Calculated properties

* Sc4ZrN5 [Immm, no. 71]: r²SCAN formation energy -2.17 eV per atom
* AlS [R3m, no. 160]: HISS calculated band gap by HISS 2.57 eV, calculated excess of the least direct gap over the band gap by HISS 1.12 eV
* spinel CdAl2Se4: G₀W₀@r2SCAN (with r2SCAN's spin-orbit coupling added) calculated least direct gap by G0W0 with spin-orbit coupling 2.79 eV, calculated excess of the least direct gap over the band gap by G0W0 with spin-orbit coupling 0.00 eV
* LuCoC2 [Amm2]: r²SCAN shear modulus 108 GPa, Young's modulus 272 GPa
* Cs2Zn3SnP4 [Ibam, no. 72]: r²SCAN density 4.57 g/cm³, energy above competing phases 18 meV/atom, cohesive energy 2.69 eV/atom
* WC-type ZrSe [P-6m2, no. 187]: r²SCAN elongation of the equilibrium shape 1, flatness of the equilibrium shape 1, mean surface energy of the equilibrium shape 1.461 J/m², formation energy of a 5 nm particle -1.324 eV per atom, sphericity of the equilibrium shape 0.96
* Cd(C5H3O2N2)(N3) [P21/c]: r²SCAN bulk modulus 12 GPa
* Zr3GeC [Cmcm, no. 63]: r²SCAN bulk modulus 153 GPa
* ZnIn2SnP4(100) [I-4, no. 82]: the study of adsorption in HSE06 (starting from r2SCAN's structures) adsorption energy of O by HSE06 0.12 eV, adsorption energy of S by HSE06 -1.25 eV, adsorption energy of O less that of S by HSE06 1.37 eV
* Pu2Al3Ge3 [Pmmm, no. 47]: r2SCAN+rVV10 volume 18.7 Å³ per atom
* AlTaO4 [C2/m, no. 12]: r2SCAN+rVV10 formation energy -3.24 eV per atom
* Nb3Ga2 [P4/mbm, no. 127]: r²SCAN formation energy -0.45 eV per atom
* Sr7Hf(BO3)6 [R-3]: HSE magnetic moment 0.00 μB per atom
* skutterudite Co2Ge3S3: r²SCAN bulk modulus 119 GPa
* Hg3In2Se6 [C2, no. 5]: HSE calculated band gap 1.09 eV
* Na3AsSe3 [P2_13, no. 198]: r²SCAN formation energy -0.95 eV per atom
* cubic BaSnO3 [Pm-3m]: HSE calculated least direct gap 2.93 eV, calculated band gap with spin-orbit coupling 2.49 eV; vs measured: smallest direct gap 3.1 eV (cubic perovskite, single crystal, optical transmission), band gap 3.0 eV (perovskite, approximate)
* LaNi2Si2 [I4/mmm, no. 139]: r²SCAN shear modulus 64 GPa, Young's modulus 164 GPa
* InGa3O6 [P-1]: r²SCAN Debye mean of the sound speeds 3.74 km/s, highest sound speed in any direction 7.44 km/s, lowest sound speed in any direction 2.73 km/s, acoustic impedance of a polycrystal 39.8 MRayl, least lattice thermal conductivity at 300 K by Cahill's model 1.20 W/(m K)
* ZrAgCd [P6_3/mmc, no. 194]: r²SCAN magnetic moment 0.00 μB per atom
* In5P3Te3 [Pc, no. 7]: r2SCAN+rVV10 shear modulus 23 GPa, Young's modulus 60 GPa
* SrPt2Zn4 [P42/mnm], (100) surface: r²SCAN work function 2.60 eV
* Ni3Fe2(SeO3)6·2H2O [P-1, no. 2]: r2SCAN+U+rVV10 bulk modulus 53 GPa
* SrAg4Ga8 [I4/mmm]: r²SCAN magnetic moment 0.00 μB per atom